DFT results

[DFT-LDA] CaSrZr2O6 (P4/mmm) (remark: doubtful: it includes the strain energy of another functional's geometry): ΔH_f = -3.56 eV atom⁻¹
[PET-OMat-S (machine-learned potential)] HfTaC2 (R-3m): ΔH_f = -0.86 eV atom⁻¹
[PET-OMat-S (machine-learned potential)] InAl5N6 (P3m1): ΔH_f = -1.15 eV atom⁻¹
[TPSS] CaIn2Si2 (P4mm) (remark: doubtful: it includes the strain energy of another functional's geometry): ΔH_f = 0.06 eV atom⁻¹
[GGA-PBE] V9GaGe2 (Pmmm): ΔH_f = -0.28 eV atom⁻¹
[GGA-PBEsol] TiTaW2Co12 (Amm2): ΔH_f = -0.21 eV atom⁻¹
[GGA-PBEsol] ZrNiH2 (Cmmm): ΔH_f = -0.44 eV atom⁻¹
[MACE-MPA-0 (machine-learned potential)] monoclinic BaBiO3 (C2/m): ΔH_f = -1.98 eV atom⁻¹
[GGA-PBEsol] Li2PtH4 (I4/mmm): ΔH_f = -0.45 eV atom⁻¹
[DFT-LDA] WMoO4 (Cmmm): ΔH_f = -2.39 eV atom⁻¹
[PET-OMat-S (machine-learned potential)] YSc2InN4 (I4/mmm): ΔH_f = -1.29 eV atom⁻¹
[GGA-PBEsol] ZnHgSeTe (Pmm2) (remark: doubtful: it includes the strain energy of another functional's geometry): ΔH_f = -0.30 eV atom⁻¹
[GGA-PBE] HfZrFe2Al2 (P-62m) (remark: doubtful: it includes the strain energy of another functional's geometry): ΔH_f = -0.39 eV atom⁻¹
[PBE+D3(BJ)] tetradymite-type Sb2SeTe2: ΔH_f = -0.19 eV atom⁻¹
[BLYP] Cs2PdAuF6 (Fm-3m) (remark: doubtful: it includes the strain energy of another functional's geometry): ΔH_f = -1.88 eV atom⁻¹
[MACE-MPA-0 (machine-learned potential)] CaAlGe (P-6m2): ΔH_f = -0.44 eV atom⁻¹
[MACE-MPA-0 (machine-learned potential)] Th2BiO2I (P4mm): ΔH_f = -2.42 eV atom⁻¹
[PET-OMat-S (machine-learned potential)] Ga2CS (P3m1): ΔH_f = -0.05 eV atom⁻¹
[PBE+D3] LaOCl (P4/nmm): ΔH_f = -3.31 eV atom⁻¹ [experiment: formation enthalpy = -243.8 kcal/mol, or -3.524 eV/atom (298 K)]
[PBEsol+D3(BJ)] AsGaSe2Te (R3m): ΔH_f = -0.19 eV atom⁻¹
[DFT-LDA] tetra-auricupride (AuCu): ΔH_f = -0.06 eV atom⁻¹ [experiment: formation enthalpy = -18 kJ/mol, or -0.0932 eV per atom (at 320 K, by liquid tin solution calorimetry)]
[LAK] KLiTa2O6 (Pmm2) (remark: doubtful: it includes the strain energy of another functional's geometry): ΔH_f = -3.01 eV atom⁻¹
[PET-OMat-S (machine-learned potential)] TaLiS2 (P63/mmc): ΔH_f = -1.06 eV atom⁻¹
[GGA-PBE] NaSrLaTeO6 (F-43m): ΔH_f = -2.13 eV atom⁻¹
[r²SCAN] ScGaN2 (P4/mmm): ΔH_f = -1.11 eV atom⁻¹
[PET-OMat-S (machine-learned potential)] TaRhCo2 (P4/mmm): ΔH_f = -0.34 eV atom⁻¹
[SevenNet-0 (machine-learned potential)] In2SbAs (P-4m2): ΔH_f = -0.16 eV atom⁻¹
[PBE+D3(BJ)] In2Sb2SeTe5 (Cm): ΔH_f = -0.17 eV atom⁻¹
[GGA-PBE] Cu3Sb2 (Pn-3m): ΔH_f = 0.41 eV atom⁻¹
[GGA-PBEsol] CsLaSi4 (Pmmm): ΔH_f = -0.26 eV atom⁻¹
[GGA-PBEsol] LuGe2TaO6 (P4/mmm): ΔH_f = -1.94 eV atom⁻¹
[PET-OMAD-S (machine-learned potential)] Sn3Si5 (P-43m): ΔH_f = 0.13 eV atom⁻¹